Calculated properties

Compound & Symmetry & System & Method & Remark & Atomic volume [Å³/atom] & experiment \\
\hline
trigonal TiS2 (titanium disulfide) & P-3m1 & +2.25% [11-20] uniaxial strain & GFN1-xTB (tight binding) & doubtful: it relaxed to a cell whose proportions differ from the given one's by over 8% & 17.5 & unstrained TiS2 (P-3m1): volume = 19.14 Å³/atom (diffraction) \\